First-principles data

SG4 run on trigonal ZrTiSi in P31m, gallium replacing silicon (next to 6 Ti and 3 Zr), site fraction 1/9 finished: substitution energy E_sub = 1.44 eV
r²SCAN run on tetragonal ordered Hf4.5Ti0.5In in P4/mmm finished: length of lattice vector a = 4.411 Å, lattice parameter c = 13.23 Å
rVV10 run on tetragonal SrBiSe2F in P4/nmm, 2D sheet, 1L finished: E_vac − E_VBM = 5.46 eV
r²SCAN run on orthorhombic SrCu2O3 in Cmmm, cobalt replacing copper, doped with 12.5% cobalt (remark: doubtful: the cells may be in different spin or electronic states, so their differences needn't come from the stated change) finished: density of states within about 0.4 eV of the Fermi energy = 0.178 states/eV per atom, spin polarization around the Fermi energy = 12.12 %, total spin moment per cell = 3.129 μB, largest local spin magnetic moment μ_spin = 1.916 μB
r²SCAN+rVV10 run on clinopyroxene SrCoGe2O6 finished: largest local spin magnetic moment μ_spin = 2.667 μB
r²SCAN run on orthorhombic ordered Si0.5Ge0.25Sn0.25 (010) surface in Fmm2, 14.5 Å film with H-terminated surfaces finished: computed min. direct gap = 0.720 eV
PET-MAD-S 1.6 (machine-learned potential) run on tetragonal Sc3Pd2 in P4/mbm (remark: without LO-TO splitting) finished: highest optical phonon frequency at Γ = 212 1/cm
r²SCAN run on rhombohedral Ca3ZnMnO6 in R-3c (remark: not the ground state) finished: length of lattice vector a = 9.108 Å, lattice parameter c = 10.58 Å [lab value: a = 9.133, c = 10.623 Å (25 K, neutron powder diffraction)]
GGA-PBEsol run on tetragonal In4NAs3 in P-4m2, carbon replacing nitrogen, site fraction 1/4 finished: substitution energy E_sub = 2.12 eV
GGA-PBEsol run on YTi2Rh3 in P4/mmm, (101) surface, 8.8 Å film finished: γ_surf = 2.17 J m⁻²
HSE run on Cs2AgIrCl6 in Fm-3m, neutral Cs vacancy, 30-atom cell finished: computed largest energy gap near the Fermi level = 1.454 eV, computed occupied-unoccupied gap = 0.000 eV, total spin moment per cell = 1 μB, largest local spin magnetic moment μ_spin = 0.316 μB
HSE run on cubic Sr2ZrTaO6 in Fm-3m finished: enthalpy of formation = -3.13 eV/atom
r²SCAN+rVV10 run on Sc2CoAs in Amm2, P substituting for As, 1 in 6 finished: substitution energy E_sub = -0.43 eV
GGA-PBEsol run on tetragonal ordered Hf0.8Zr0.2Co in P4/mmm finished: largest local spin magnetic moment μ_spin = 0.802 μB
GGA-PBEsol run on orthorhombic ordered Hf0.5ZrTi0.5N in Amm2, carbon replacing nitrogen (next to 2 Hf, 2 Ti and 2 Zr), site fraction 1/8 finished: density of states within about 0.4 eV of the Fermi energy = 0.532 states/eV per atom
LDA run on tetragonal zirconia finished: volume = 10.8 Å³ per atom [lab value: volume = 11.13 Å³/atom (diffraction)]
N12 run on HfPdBi in P-62m finished: volume = 20.4 Å³ per atom
HSE12 run on trigonal ordered Mg0.5Cd0.5S0.5Se0.5 (11-20) surface in P3m1, t_film = 6.3 Å finished: CBM depth below vacuum = 3.24 eV
mTASK run on trigonal Mg2Al2Se5 in P-3m1, 2D sheet, 2 layers thick finished: CBM depth below vacuum = 1.89 eV
MACE-MPA-0 (machine-learned potential) run on rhombohedral YScCS (11-20) surface in R3m, t_film = 7.1 Å finished: γ_surf = 1.52 J m⁻²
GGA-PBEsol run on trigonal GaBAs2 in P3m1 finished: volume = 17.9 Å³ per atom
GGA-PBEsol run on tetragonal NaLi2CrO4 (100) surface in I-42m, t_film = 10.0 Å finished: density of states within about 0.2 eV of the Fermi energy = 0.428 states/eV per atom, spin polarization around the Fermi energy = 99.99 %, largest local spin magnetic moment μ_spin = 0.885 μB
SG4 run on CaSc2Zn9 in C2/m, (100) surface, 8.5 Å film finished: work function Φ = 3.80 eV
PBEsol+D3(BJ) run on MgZn5Ge3O12 in P1 (remark: doubtful: it includes the strain energy of another functional's geometry) finished: mixing energy relative to Zn2GeO4 and Mg2GeO4 in the R-3 structure = -1.560 meV per atom